Q: What does PET-OMAD-S (machine-learned potential) give for HfZrNb3CN4 in Imm2 (-2% biaxial strain parallel to (001))?
A: The average volume per atom is 11 Å^3/atom.

Q: What does PBE+D3(BJ) give for WMo3S4Se4 in P3m1 (uniaxially strained by -3% along [11-20])?
A: The average volume per atom is 18 Å^3/atom.

Q: What does GGA-PBE give for Sr2TaSnO6 in P4/mmm?
A: The average volume per atom is 14 Å^3/atom.

Task: estimate the PBE+D3(BJ) result for TaPt3Se8 in P2/m.
Answer: average volume per atom 21 Å^3/atom

Q: What does MACE-MPA-0 (machine-learned potential) give for ScTi6Nb in P-6m2?
A: The average volume per atom is 18 Å^3/atom.

Task: estimate the PET-OMat-S (machine-learned potential) result for In2PSb in P3m1 (P3m1 order with 38% unlike pairs).
Answer: average volume per atom 31 Å^3/atom

Task: estimate the DFT-LDA result for CuAlF2Cl2 in P4mm.
Answer: average volume per atom 16 Å^3/atom

Task: estimate the r²SCAN result for NiSi2 in I4/mcm (+1.6% biaxial strain parallel to (001)).
Answer: average volume per atom 12 Å^3/atom
Measurements on unstrained NiSi2 (Fm-3m) find a volume of 13.17 Å³/atom (diffraction).

Q: What does PBE+U give for Mg3ZnO4 in Pm-3m (uniaxially strained by -0.5% along [110])?
A: The average volume per atom is 10 Å^3/atom.

Q: What does SevenNet-l3i5 (machine-learned potential) give for AlNbO4 in P-4m2?
A: The average volume per atom is 10 Å^3/atom.

Q: What does PET-OMat-S (machine-learned potential) give for Ag2SrSnS4 in C2/m?
A: The average volume per atom is 22 Å^3/atom.

Task: estimate the GGA-PBE result for Ta3Ru3Ge2Si in P-6.
Answer: average volume per atom 15 Å^3/atom

Q: What does GGA-PBEsol give for LiNbCl6 in R-3?
A: The average volume per atom is 23 Å^3/atom.

Task: estimate the SevenNet-0+D3(BJ) (machine-learned potential) result for Ga3Al3N2P4 in Cm.
Answer: average volume per atom 17 Å^3/atom

Task: estimate the GGA-PBEsol result for AgZnF3 in Pnma.
Answer: average volume per atom 12 Å^3/atom
Measurements on AgZnF3 (Pm-3m) find a volume of 11.77 Å³/atom (diffraction).

Task: estimate the GGA-PBE result for zinc-blende GeC (uniaxially strained by +1.2% along [111]).
Answer: average volume per atom 12 Å^3/atom